compound	space group	case	method	remark	result	experiment
Zn$_6$S$_3$Te$_2$Se	C2, no. 5	-	AM05	-	m$_h$* (harmonic average over directions) 0.297 mₑ; Zn$_2$STe–Zn$_2$SSe mixing energy (P-4m2 endmembers as reference) 3.580 meV per atom	-
MoGeSi	P-62m, no. 189	-	PET-OMat-S (machine-learned potential)	without LO-TO splitting	ω$_{max}$(Γ) 386 cm^-1	-
VZrHf$_2$N$_4$	P4mm, no. 99	-	PBEsol	not the ground state	E$_{form}$ -1.7 eV/atom	-
zircon-type LuVO4	I41/amd	+2% uniaxial strain along [110]	PBEsol	-	static relative permittivity 12	-
Zn$_4$CuNi$_2$	I4/mmm, no. 139	-	SevenNet-l3i5 (machine-learned potential)	without LO-TO splitting	ω$_{max}$(Γ) 273 cm^-1	-
Ag$_2$SrSiS$_4$	I222, no. 23	on the lattice of BaAg2SiS4	SCAN0	-	calculated band gap E$_g$ 2.8 eV	unstrained Ag2SrSiS4 (tetragonal, I-42m): band gap = 2.08 eV
NbTa$_2$Hf$_3$C$_6$	P-3m1, no. 164	-	PET-OMAD-S (machine-learned potential)	-	softest optical mode frequency at q = 0 (negative if unstable) 73.50 cm^-1	-
KBaSb	P4/nmm	-	rVV10	-	volume per atom 49 Å^3/atom	-
CaCs$_2$GeCl$_6$	Fm-3m, no. 225	-	PBEsol	-	relative permittivity ε$_r$ (electronic contribution, averaged over directions) 3.413; static refractive index n(0) averaged over directions 1.847; double refraction (n$_e$ − n$_o$) 0.000	-
Al$_4$C$_2$SSe	I-4, no. 82	-	r2SCAN	-	CBM effective mass 0.32 mₑ	-
AgTeF$_6$	Fm-3m, no. 225	-	HISS	-	DOS near E$_F$ (about ±0.2 eV) 0.235 states/eV per atom	-
ScMoN3	Ama2	-	MACE-MPA-0 (machine-learned potential)	-	volume per atom 13 Å^3/atom	-
NiRhCoAl	Pmmm, no. 47	-	PBEsol	-	volume per atom 12 Å^3/atom	-
Li2CdSiSe4	I-4	-	PET-OMat-S (machine-learned potential)	-	softest optical mode frequency at q = 0 (negative if unstable) 59.96 cm^-1	-
Zr3Pt2RhZn3	P-62m	-	WC	-	DOS near E$_F$ (about ±0.2 eV) 0.698 states/eV per atom	-
Hg$_4$Mg$_2$Te$_3$Se$_3$	P1, no. 1	-	LAK	doubtful: it includes the strain energy of another functional's geometry	E$_{form}$ -0.4 eV/atom	-
NiCoTe$_2$O$_2$	P4mm, no. 99	+2.4% biaxial strain in the (001) plane	TASK	-	total magnetic moment per atom 0.6 Bohr magnetons per atom	-
In$_5$CuY	P4/mmm, no. 123	-	LDA	without LO-TO splitting	ω$_{max}$(Γ) 189 cm^-1	-
In$_3$Zr	I4/mmm, no. 139	+2.4% biaxial strain in the (001) plane, other dimensions held	HSE06	-	softest optical mode frequency at q = 0 (negative if unstable) 70.06 cm^-1	-
BeNaAs	P6$_3$/mmc, no. 194	-	r2SCAN	-	volume per atom 19 Å^3/atom	volume = 18.85 Å³/atom (diffraction)
Cd2ZnS2Te	P3m1	-	PET-OMat-S (machine-learned potential)	without LO-TO splitting	ω$_{max}$(Γ) 282 cm^-1	-
Ta$_2$TiC$_3$	Immm, no. 71	-	HSE06	-	calculated band gap E$_g$ 0.0 eV	-
Co$_2$NiSiGe	P-6m2, no. 187	at 12 GPa	r2SCAN	-	phonon resistivity ρ$_{ph}$ perpendicular to c at T = 300 K 12.43 uOhm cm; phonon-limited resistivity along the c axis at 300 K 21.69 uOhm cm; electron-phonon coupling parameter 0.237; electronic mean free path ℓ at 300 K 7.743 nm	-
CuKCs$_2$F$_6$	Fm-3m, no. 225	-	PBEsol	-	maximum site-projected spin moment 1.121 μB	-